DFT results

According to GGA-PBEsol, the (110) facet of Sc4Zr in I4/m, #87 (5.1-Å-thick slab) has a calculated band-gap energy of 0.0 eV.
According to optB88-vdW, B_Ge in SrCu2GeSe4 in Ama2, #40 (site fraction 1/4) (remark: doubtful: it includes the strain energy of another functional's geometry) has an energy of substitution of 0.8 eV.
In experiments on Ni3Fe (Pm-3m), the saturation moment per atom is 1.183 μB (magnetic induction). According to GGA-PBEsol, Ni3Fe in P4/mmm has a magnetization M of 1.1 μB per atom.
At the HSE level, P_B in Sc2Rh5AlB2 in P4/mbm, #127 (site fraction 1/8) (remark: doubtful: it includes the strain energy of another functional's geometry) shows an energy of substitution of -0.4 eV.
According to r²SCAN, AuCuSn2 in P3m1 has a density of states N(E) averaged over approximately EF ± 0.4 eV of 0.329 states/eV per atom.
At the r2SCAN+D3(BJ) level, MoReS3Se in Cm, #8 shows a lattice constant a of 25.51 Å, a b-axis lattice constant of 3.173 Å and a length of lattice vector c of 5.557 Å.
At the r²SCAN level, the (11-20) surface of InAl2PSb2 in P3m1 (8.5 Å film) shows a CBM depth below vacuum of 4.0 eV.
Experimentally, PtSi (Pnma) has a work function of 5.4 eV (300 K). According to r²SCAN, the (001) surface of orthorhombic PtSi in Pnma (11.8 Å film) has a vacuum work function of 4.8 eV.